When NpAl4 in Imma is calculated with r²SCAN, the volume per atom is 19.0 Å^3/atom.
We ran r²SCAN on BaMo2As2 in Immm and found that its volume per atom is 22.1 Å^3/atom.
When RbPbBiF6 in Cmcm is calculated with r²SCAN, the volume per atom is 17.5 Å^3/atom.
When LuOsB4 in Cmmm is calculated with r²SCAN, the volume per atom is 9.9 Å^3/atom.
In experiments on NaCuSe (P4/nmm), the volume is 19.11 Å³/atom (diffraction). We ran r²SCAN on NaCuSe in P4/nmm and found that its volume per atom is 18.7 Å^3/atom.
When La2RuTl in P4/mmm is calculated with r2SCAN+rVV10, the volume per atom is 26.4 Å^3/atom.
We ran r²SCAN on SrSc4Au4 in P4/nmm and found that its volume per atom is 22.4 Å^3/atom.
When ThZnAsN in P4/nmm is calculated with HSE06+D3, the volume per atom is 17.9 Å^3/atom.
We ran r²SCAN on CoPt4CuAl2 in Amm2 and found that its volume per atom is 13.8 Å^3/atom.
We ran r²SCAN on Sc3Ni5 in Cmmm and found that its volume per atom is 14.0 Å^3/atom.
In the lab, ThTe (Pm-3m) shows a volume of 28.02 Å³/atom (diffraction). We ran r2SCAN+rVV10 on ThTe (thorium monotelluride) in Fm-3m and found that its volume per atom is 31.2 Å^3/atom.
We ran r²SCAN on KAlPH in P3m1 and found that its volume per atom is 20.2 Å^3/atom.
In the lab, KAuS (Cmcm) shows a volume of 26.89 Å³/atom (diffraction). When KAuS in Cmcm is calculated with r2SCAN+rVV10, the volume per atom is 26.3 Å^3/atom.
We ran r2SCAN+U on Hg2CrO5 in C2/m and found that its volume per atom is 16.7 Å^3/atom.
When Ta5Ga3 in P6_3/mcm is calculated with r²SCAN, the volume per atom is 16.8 Å^3/atom.
We ran r²SCAN on Os2FeSi in Fm-3m and found that its volume per atom is 12.9 Å^3/atom.